Simulation summary

formula  space group  case  expt.  theory  remark  result
ordered Hf$_{0.6}$Ti$_{0.4}$C  C2/m  Ta substituting for Ti, substitution level 1/6  -  optB86b-vdW  doubtful: it includes the strain energy of another functional's geometry  ΔE$_{sub}$ -0.15 eV
In$_{4}$Au$_{3}$  I$\bar{4}$3d  neutral In antisite on the Au site, cell size N$_{atoms}$ = 28  -  DFT-PBEsol  -  density of states within about 0.4 eV of the Fermi energy 0.340 states/eV per atom
Ni$_{8}$Sb  I4/mmm  neutral vacancy on the Ni sublattice (next to 11 Ni and 1 Sb), 27-atom host supercell, Ni-rich regime  -  DFT (LDA)  doubtful: it includes the strain energy of another functional's geometry  ΔE$_{f}$ 1.74 eV
V2CrGaO6  R3  Pb substituting for V (site 1 of 2), 1 in 8  -  DFT-PBEsol  -  ΔE$_{sub}$ 4.52 eV
ErCo2Ge2  I4/mmm  (100) surface, 7.8 Å film  -  DFT-PBEsol  -  spin polarization around the Fermi energy -63.49 %; highest spin moment of any atom 2.562 μB
In$_{2}$PdHf$_{6}$  P$\bar{6}$2m  Sn substituting for In, substitution level 1/6  -  DFT-PBEsol  -  density of states within about 0.4 eV of the Fermi energy 0.921 states/eV per atom
NbW2MoTe8  P3m1  Al substituting for W (site 1 of 2), 1 in 6  -  rVV10  -  density of states within about 0.4 eV of the Fermi energy 0.545 states/eV per atom
RhPdZnGa  P4mm  -  -  DFT (LDA)  -  density of states within about 0.2 eV of the Fermi energy 0.344 states/eV per atom; average v$_{F}$ 5.622 10⁵ m/s
AgCuIn2Bi2  F222  -  -  PET-MAD-S 1.6 (machine-learned potential)  -  volume per atom 23.6 Å³ per atom
YSe$_{2}$  P$\bar{1}$  -  -  M06-SX  -  volume per atom 26.6 Å³ per atom
H2P2ZrO6  P-3  sheet, 2 layers  -  DFT-r2SCAN  -  calculated band gap 5.24 eV
Sn$_{2}$Ag$_{5}$Au$_{5}$  C2/m  Cd substituting for Au (next to 7 Ag, 3 Au and 2 Sn), substitution level 1/15  -  DFT-PBEsol  -  ΔE$_{sub}$ -0.03 eV
Zn$_{2}$Y$_{2}$Ca  P4/mbm  -  -  HISS  -  calculated band gap 0.00 eV
Ni  Fm-3m  -  ordered moment 0.62 μB (for Ni, neutron scattering)  DFT-PBEsol  -  density of states within about 0.2 eV of the Fermi energy 1.680 states/eV per atom; average v$_{F}$ 2.781 10⁵ m/s; spin polarization around the Fermi energy -79.87 %; highest spin moment of any atom 0.596 μB
Ti2VO6  P42/mnm  neutral H interstitial, 36-atom cell  -  DFT-PBEsol  -  calculated maximum bandgap in the neighbourhood of the Fermi energy 1.286 eV; calculated electronic gap between occupied and empty levels 0.000 eV
Co$_{4}$HfAs$_{2}$  P4$_{2}$/mnm  -  -  PET-OMat-S (machine-learned potential)  -  compression modulus 176 GPa